First-principles data

compound & space group & theory & remark & result & measured \\
\hline
TiReSe4 & P-6m2 & rev-vdW-DF2 & - & density 7.220 g/cm³; mean distance to the nearest neighbour 2.546 Å; lattice constant a 3.429 Å; lattice constant c 12.42 Å; mean distance from the Ti site to its 6 nearest neighbours 2.561 Å & - \\
NiCdCuAl & F-43m, No. 216 & GGA-PBE & - & formation energy 0.03 eV per atom & - \\
WReSe4 & P-6m2 & GGA-PBE & doubtful: it includes the strain energy of another functional's geometry & formation energy -0.29 eV per atom & - \\
beta-gallium selenide & P63/mmc, No. 194 & PBE+D3(BJ) & - & volume 24.5 Å³ per atom & volume 24.13 Å³/atom (diffraction) \\